Computed values

Calculations on LiHfRhSi [F-43m] with DFT (PBEsol) (remark: doubtful) yield an average electron effective mass of 1.28 m_e.
Calculations on MgPtP [P-6m2] with optB88-vdW yield an electronic density of states near the Fermi level (within about 0.2 eV) of 0.337 states/eV per atom and a mean Fermi speed of 8.212 10⁵ m/s.
Calculations on Mo3Ta2NbC6 [P-3m1] with mBEEF (remark: doubtful: it includes the strain energy of another functional's geometry) yield an enthalpy of formation of -0.17 eV per atom.
With rev-vdW-DF2, we obtain for Li3Tl [Fm-3m] an electronic density of states near the Fermi level (within about 0.2 eV) of 0.392 states/eV per atom and a mean Fermi speed of 8.518 10⁵ m/s.
Calculations on In4Bi [P-3m1] (-0.8% axial strain in the [1-100] direction) with DFT (LDA) yield a mean atomic volume of 26.3 Å³ per atom.
Calculations on HfZrSn [P4/nmm] with MACE-MPA-0 (machine-learned potential) yield a mean atomic volume of 22.8 Å³ per atom.
With DFT (r2SCAN), we obtain for HfNi2Si3 [P-4m2] a lowest optical phonon frequency at Γ (imaginary shown as negative) of 120.8 1/cm.
With DFT (r2SCAN), we obtain for Cu2ZnHfS4 [I-42m] a mean atomic volume of 19.7 Å³ per atom.
Calculations on Ca2SiO4 (calcium orthosilicate) [Fddd] with PBE0+SOC yield a B_0 of 105 GPa. Measurements on Ca2SiO4 (P21/c) find a bulk modulus of 103 GPa (powder).
Calculations on V4InZnC2 [P-6m2] with DFT (PBEsol) yield a C33 of 290.7 GPa, a C44 of 116.0 GPa, a Poisson's ratio from the Hill-averaged bulk and shear moduli of 0.218, a speed of sound (longitudinal, polycrystalline) of 6.943 km s⁻¹, a transverse sound velocity v_t of the polycrystalline aggregate of 4.168 km s⁻¹ and a Θ_D (elastic) of 594.7 K.
With hybrid DFT (HSE06), we obtain for HCl [P63mc] a lowest optical phonon frequency at Γ (imaginary shown as negative) of -151.2 1/cm.
With DFT (PBEsol), we obtain for CsPbBiI6 [P312] (remark: without LO-TO splitting) an ω_max(Γ) of 123 1/cm.
With DFT (PBEsol), we obtain for TlSbBr6 [C2/m] a B_0 of 6 GPa.
Calculations on InAl2P2As [Cm] with DFT (r2SCAN) yield a B_0 of 79 GPa.
With TASK, we obtain for CsNbO3 [P4mm] (remark: doubtful) a m_h* (harmonic average over directions) of 1.573 m_e.
Calculations on NbZrTa2Si2 [Fmm2] with hybrid DFT (HSE06) yield an enthalpy of formation of -0.71 eV per atom.
With DFT (LDA), we obtain for Rb2H2S [C2/c] a mean atomic volume of 21.3 Å³ per atom.
With rev-vdW-DF2, we obtain for Mg2SeCl2 [P-3m1] a mean atomic volume of 21.8 Å³ per atom.
With hybrid DFT (HSE06), we obtain for ordered KBr0.75Cl0.25 [Imm2] (remark: doubtful: it includes the strain energy of another functional's geometry) an energy of mixing ΔE_mix (reference states: KCl and KBr, both in space group P63/mmc) of 3.670 meV atom⁻¹.
Calculations on ordered HgS0.75Te0.25 [Pmn2_1] with optB88-vdW yield a calculated energy band gap of 0.00 eV.
With DFT (r2SCAN), we obtain for YTiInAl [P4mm] (remark: not the ground state) a mean atomic volume of 21.4 Å³ per atom.
Calculations on TiReSeTe3 [P3m1] (on the lattice of TiZrSeTe3) with DFT (PBEsol) yield an electronic density of states near the Fermi level (within about 0.2 eV) of 0.659 states/eV per atom.
Calculations on Mg7In [Fm-3m] with hybrid DFT (HSE06) yield a mean atomic volume of 22.8 Å³ per atom.
With DFT (PBEsol), we obtain for TaRhGe [F-43m] a modulus of rigidity (Hill average) of 76.95 GPa, a modulus of elasticity (Hill average) of 204.8 GPa, a C11 of 274.1 GPa, a C12 of 165.9 GPa and a C44 of 97.49 GPa.
Calculations on ordered AgBr0.5I0.5 [P4_2cm] with r²SCAN+D3(BJ) yield an enthalpy of formation of -0.40 eV per atom.
Calculations on BaPbBO3Br [P3] with optB88-vdW (remark: doubtful: the cell and its end members may not have kept one structure) yield an energy of mixing ΔE_mix (reference states: Pb2BO3Br and Ba2BO3Br, both in space group P321) of -31.54 meV atom⁻¹.
Calculations on TlCu3O2 [P2] with DFT (r2SCAN) yield a m_h* (harmonic average over directions) of 1.409 m_e.
Calculations on Bi2S2Te [C2/m] with HSE06+D3(BJ) yield a calculated energy band gap of 1.64 eV.
With DFT (r2SCAN), we obtain for AgHg2InS4 [I-42m] (uniaxial [001] strain of +3%, laterally clamped) (remark: without LO-TO splitting) an ω_max(Γ) of 295 1/cm.
Calculations on Fe3AlSi2 [P4/mmm] with hybrid DFT (HSE06) yield a mean atomic volume of 10.4 Å³ per atom.
With TASK, we obtain for MgWSe4 [C2/c] (remark: doubtful) an average electron effective mass of 0.60 m_e.
With MACE-MPA-0 (machine-learned potential), we obtain for Y2RuNiZn [Imm2] (+1% biaxial strain parallel to (001)) a lowest optical phonon frequency at Γ (imaginary shown as negative) of 90.05 1/cm.